Simulation summary

rVV10 predicts that Hg$_{4}$SiGe$_{3}$Te$_{4}$ (#156) has a volume per atom of 29.7 Å³ per atom.
r2SCAN predicts that HfS2 (Pca21) has a volume per atom of 19.8 Å³ per atom.
PBEsol gives indium orthoniobate (#12) a volume per atom of 14.2 Å³ per atom. When InNbO4 (P2/c) is measured, the volume is 11.96 Å³/atom (diffraction).
PBEsol predicts that the La-Zn compound LaZn (#166) has a volume per atom of 25.1 Å³ per atom. When LaZn (Pm-3m) is measured, the volume is 26.37 Å³/atom (diffraction).
r2SCAN gives rocksalt barium monotelluride (biaxial ε$_{∥}$ = -1.5%, (001) plane) a volume per atom of 42.9 Å³ per atom. Measurements on unstrained BaTe (Fm-3m) find a volume of 42.62 Å³/atom (diffraction).
HSE06 gives Bi$_{2}$S$_{2}$Te (#139) a volume per atom of 27.3 Å³ per atom.
PBEsol gives KRb3Br4F4 (Amm2) a volume per atom of 25.6 Å³ per atom.
SevenNet-0 (machine-learned potential) gives the Fe-Al compound FeAl$_{2}$ (#70) a volume per atom of 12.9 Å³ per atom.